Simulation summary

| formula | symmetry | theory | remark | result | experimental value |
|---|---|---|---|---|---|
| tetragonal SnPd3 | I4/mmm | CHGNet 0.3.0 (machine-learned potential) | doubtful: it relaxed to a cell whose proportions differ from the given one's by over 8% | volume 16 Å³ per atom | SnPd3 (Pm-3m): volume 15.71 Å³/atom (diffraction) |
| hexagonal Mo6As5P | P-62m | rev-vdW-DF2 | - | energy of formation -0.3 eV per atom | - |